First-principles data

Crystal; Space group; System; experiment; Method; Cell volume per atom [Å^3/atom]
NiGeWO6; Pbcn, orthorhombic; -; -; r2SCAN+U; 10.2
SnSb2O7; C2/c, monoclinic; -; -; r2SCAN+rVV10; 11.6
HBO2; Pna2_1, orthorhombic; -; HBO2 (P21/c): volume = 8.88 Å³/atom (diffraction); r2SCAN+rVV10; 6.7
Sc3GaO4; R-3, rhombohedral; -; -; r2SCAN; 13.1
SrAlSbO4; P21/c; -; -; r2SCAN; 17.5
AlF; P1, triclinic; -; -; r2SCAN; 12.8
SrAl2Si2O8; P-4; -; -; r2SCAN; 14.9
Y5Sb3O14; P1, triclinic; NSP calculation; -; r2SCAN; 13.6
SrScCoRuAg; P-1, triclinic; -; -; r2SCAN; 21.8
PaPt2Sn; P6_3/mmc, hexagonal; -; -; LDA; 19.7
K2Na3B3; P-3m1, trigonal; -; -; r2SCAN; 35.4
Sr5C2Te; P2/c; -; -; r2SCAN; 39.1
TiW3Si2; P3212; -; -; r2SCAN; 14.5
ZrTi2Si; I4_1/amd, tetragonal; -; -; r2SCAN; 17.6
Cu6Sn; P6_3/m, hexagonal; -; -; r2SCAN; 12.9
CaPtH6; R-3m, rhombohedral; -; -; r2SCAN; 9.3
Cu2VO5; P21/c; -; -; r2SCAN; 10.9
ScRhTiO6; P312, trigonal; -; -; r2SCAN+U; 11.1
MnCu4C2S2; P-1, triclinic; -; -; r2SCAN+rVV10; 14.1
CaCu3SnTc3O12; P2_1/m, monoclinic; -; -; r2SCAN+U; 10.7
Cu3MoO6; Pa-3; -; -; r2SCAN; 11.6
Mo2Be6C5; R-3m, rhombohedral; -; -; r2SCAN; 7.8
CoBe3O; P-4m2; no spin; -; r2SCAN; 8.0
GaMoO4; C2/m; -; -; r2SCAN; 10.4